First-principles data

formula; symmetry; system; functional; result; measured
HfZrS4; C2/m; freestanding sheet, 1 ML; PBE+D3(BJ); ionization energy 6.4 eV; -
GeSiO4; P-421m; (100) surface plane, film thickness 6.5 Å; rigid-ion Morse (force field); E_surf 1.9 J m-2; -
Ga8Te3SeS4; -; freestanding sheet; DFT-LDA; "average nearest-neighbour interatomic distance 2.427 Å; thickness excluding van der Waals radii 4.794 Å; a-axis lattice constant 7.495 Å; mean Se–neighbor distance (3 nearest neighbors) 2.425 Å; mean Te–neighbor distance (3 nearest neighbors) 2.580 Å"; -
EuPd2; Fd-3m; -; GGA-PBEsol; a-axis lattice constant 7.663 Å; a = 7.763 Å
MoSe2; -; Nb substituting for Mo in a sheet, 14.3% Nb; HSE; ionization energy 5.7 eV; -
NbSnS4; P2/m; neutral point defect Sn_i, supercell size: 24 atoms, reference: pure elements; PBE+D3(BJ); defect formation energy -0.1 eV; -
TiMoPt2Ni2; Cm; (010) surface plane, film thickness 6.8 Å; GGA-PBEsol; E_surf 2.7 J m-2; -
delta-GaSe; -; freestanding sheet, 1 ML; r2SCAN+rVV10; ionization energy 6.1 eV; GaSe (P-6m2): ionisation energy = 5.4 eV (ultraviolet photoemission in ultrahigh vacuum)